Calculated properties

Compound; Symmetry; System; Theory; Remark; Result; experiment
Ga3PAsSb; No. 44; -; PET-MAD-S 1.6 (machine-learned potential); -; elastic Debye temperature 321.1 K; -
BaSrSnPbO6; No. 25; -; PBEsol; doubtful: it includes the strain energy of another functional's geometry; formation energy -2.04 eV per atom; -
NaCrSe2; R-3m; +1% biaxial strain in the (0001) plane; mBJ; -; magnetic moment 0.75 μB per atom; unstrained NaCrSe2 (R-3m): saturation moment per atom = 0.75 μB (single crystal, in a saturating field, 2 K, SQUID magnetometry)
wurtzite GaP; No. 186; (10-10) biaxial strain, ε = -0.8%; PBEsol; -; electron effective mass 0.17 electron masses; unstrained GaP (zincblende, F-43m): electron mass = 0.35 m_e (X minimum)
In2Ga3YN6; No. 156; (0001) biaxial strain, ε = -0.75%; PBEsol; -; strain normal to the (0001) plane 0.509 %; -
ordered In0.5Al1.5O3; No. 8; (001) biaxial strain, ε = +1%; PBE; -; electron effective mass 0.33 electron masses; -
BiTaSe4; No. 8; (100) biaxial strain, ε = -1%; PBE+D3(BJ); -; "lattice constant a 12.54 Å; lattice constant b 3.584 Å; lattice constant c 6.711 Å; density 7.906 g/cm³; mean distance to the nearest neighbour 2.623 Å; shortest distance from Se to its first shell of neighbours 2.507 Å"; -
MgLaLuO4; No. 107; -; LDA; doubtful; hole mass (harmonic mean over directions) 2.329 m_e; -
Ba2ZrSnO6; No. 123; (001) biaxial strain, ε = -1.2%; PBE; doubtful; "hole mass (harmonic mean over directions) 1.406 m_e; energy relative to the unstrained cell 4.171 meV/atom"; -
Co4FeSbO8; C2/m; -; PBE+U; -; computed gap between filled and empty bands at the mesh's k-points, which can be wider than the band gap (0 if under 0.1 eV) 0.89 eV; -
ZrNb; No. 166; -; PBE; -; formation energy 0.24 eV per atom; -
Ga3AsSb2; Imm2; on the lattice of In3AsSb2; PET-MAD-S 1.6 (machine-learned potential); -; "shear modulus (Hill average) 25.99 GPa; Young's modulus (Hill average) 56.59 GPa; Poisson's ratio (Hill average) 0.089; longitudinal speed of sound in a polycrystal 3.587 km/s; transverse speed of sound in a polycrystal 2.410 km/s; elastic Debye temperature 245.2 K"; -
ThB12; No. 225; -; r2SCAN+SOC; -; density of states within about 0.4 eV of the Fermi level 0.122 states/eV per atom; -
ordered Hf0.5Zr0.5O2; No. 115; under an applied pressure of 4 GPa; PBE; -; computed smallest direct gap 4.505 eV; -
Sr2ScNbO6; No. 87; uniaxial strain ∥ [100]: +1.5%; PBEsol; -; volume 13.0 Å³ per atom; -
NiAuIn; No. 156; -; PBEsol; -; formation energy -0.09 eV per atom; -
TiGe2O6; C222; -; PBE+U; -; volume 18.2 Å³ per atom; -
MnPdCoNi5; No. 25; -; MACE-MPA-0 (machine-learned potential); -; "shear modulus (Hill average) 91.24 GPa; Young's modulus (Hill average) 234.4 GPa; Poisson's ratio (Hill average) 0.285; longitudinal speed of sound in a polycrystal 5.792 km/s; transverse speed of sound in a polycrystal 3.178 km/s; elastic Debye temperature 463.2 K"; -
GdPd3; No. 221; (110) biaxial strain, ε = +0.8%; MACE-MPA-0 (machine-learned potential); -; "energy relative to the unstrained cell 1.421 meV/atom; mean in-plane stress, positive in tension 1.568 GPa"; -
PtPdSi2; Pmn21; -3% biaxial strain in the (001) plane; LDA; -; volume 14.1 Å³ per atom; -
ordered VSe1.5Te0.5; -; ultrathin sheet, biaxial strain ε∥ = +1.2%; PBEsol; -; computed band gap 0.00 eV; -
AlIn3PSb3; R3m; -; PBEsol; -; formation energy -0.10 eV per atom; -
AuCuO4; No. 38; under an applied pressure of 2 GPa; PBE+D3(BJ); -; computed band gap 0.00 eV; -
ZrNbRu2Si2; Pm; -; PBE; -; "shortest distance from Nb to its first shell of neighbours 2.667 Å; longest distance from Nb to its first shell of neighbours 3.447 Å"; -